Computed values

At the HSE06 level, ordered Ge0.5Si4.5C (Pmm2) shows an atomic volume of 16.5 Å3/atom.

At the LDA level, GeSiC2 (R3m) (at 20 GPa) shows an atomic volume of 10.4 Å3/atom.

According to rev-vdW-DF2, GeP (germanium phosphide) (P-3m1) has an atomic volume of 20.3 Å3/atom. Experimentally, GeP (C2/m) has a volume of 20.75 Å³/atom (90 K, diffraction).

According to r2SCAN, ordered Ba2As0.5P0.5 (P4/mmm) has an atomic volume of 39.0 Å3/atom.

At the r2SCAN level, CoNiTe2O2 (P4mm) (remark: doubtful) shows an atomic volume of 17.9 Å3/atom.

According to r2SCAN, AsPdSc (F-43m) has an atomic volume of 19.0 Å3/atom.

At the r2SCAN level, Ba2La2O2Se3 (C2/m) shows an atomic volume of 28.0 Å3/atom.

At the MACE-MPA-0 (machine-learned potential) level, NiPt2Ru3 (P4/mmm) (+1.5% isotropic strain within the (100) plane) shows an atomic volume of 14.2 Å3/atom.

At the r2SCAN level, FeGe3Mn2 (Cmmm) shows an atomic volume of 14.9 Å3/atom.

At the HSE06 level, Rh5W3 (Amm2) (under 1.5 GPa pressure) shows an atomic volume of 14.1 Å3/atom.

According to PBEsol, As2Ga3P (I4/mmm) has an atomic volume of 17.9 Å3/atom.

At the SCAN level, MoS2 (molybdenum disulphide) (P42/mnm) shows an atomic volume of 18.4 Å3/atom. Experiment gives MoS2 (R3m) a volume of 17.73 Å³/atom (diffraction).

According to r2SCAN, ordered InP0.5As0.25Sb0.25 (P3m1) (-1% isotropic strain within the (0001) plane) has an atomic volume of 28.3 Å3/atom.

According to LDA, ClH2HgN (Pmma) (uniaxial [010] strain of +1%) has an atomic volume of 13.8 Å3/atom.

At the r2SCAN+D3(BJ) level, 1T-titanium diselenide shows an atomic volume of 21.8 Å3/atom. Measurements on it find a volume of 21.60 Å³/atom (diffraction).

According to HSE06, MgB (R-3m) has an atomic volume of 12.6 Å3/atom.

At the HISS level, PtSi2V2 (Immm) shows an atomic volume of 13.6 Å3/atom.

According to LDA, Ag2CuTaTe4 (P-42m) (under 3 GPa pressure) has an atomic volume of 25.5 Å3/atom.

At the PBEsol level, Mg2N3Ta (Cmc21) shows an atomic volume of 13.1 Å3/atom.

At the SevenNet-l3i5 (machine-learned potential) level, SrGa2Ge2O8 (P-3) shows an atomic volume of 15.8 Å3/atom. Experiment gives SrGa2Ge2O8 (P21/c) a volume of 14.68 Å³/atom (diffraction).

At the MS2 level, wurtzite SiGe (P63mc) shows an atomic volume of 21.4 Å3/atom.

According to mBEEF, HgPd7 (Fm-3m) has an atomic volume of 15.3 Å3/atom.

According to PET-MAD-S 1.6 (machine-learned potential), ScRhCu2 (P4/mmm) has an atomic volume of 14.0 Å3/atom.

According to LDA, ordered MoS0.25Te1.75 (P3m1) has an atomic volume of 22.7 Å3/atom.

According to MACE-MPA-0 (machine-learned potential), Hg4O2STe (Cm) has an atomic volume of 23.9 Å3/atom.

According to vdW-DF, Zn2GeO4 (zinc germanate) (I-42m) has an atomic volume of 13.9 Å3/atom. Experiment gives Zn2GeO4 (R-3) a volume of 13.41 Å³/atom (diffraction).

According to r2SCAN+SOC, AgAl2AuLa8 (I4/mmm) has an atomic volume of 30.0 Å3/atom.

According to MACE-MPA-0 (machine-learned potential), Hg3MgNiRh (C2/m) has an atomic volume of 20.9 Å3/atom.

At the r2SCAN level, Be3CdTe4 (P-43m) shows an atomic volume of 25.6 Å3/atom.

At the r2SCAN+D3(BJ) level, S8SnTi2Zr (P2/m) (+1.5% isotropic strain within the (001) plane) shows an atomic volume of 21.6 Å3/atom.

At the PBEsol level, beta-gallium(III) oxide (C2/m) (under 5 GPa pressure) shows an atomic volume of 10.3 Å3/atom. In experiments on Ga2O3 (C2/m) at ambient pressure, the volume is 10.44 Å³/atom (273 K, diffraction).

At the r2SCAN+rVV10 level, Au5Mo (Cmmm) (remark: not the ground state) shows an atomic volume of 17.3 Å3/atom.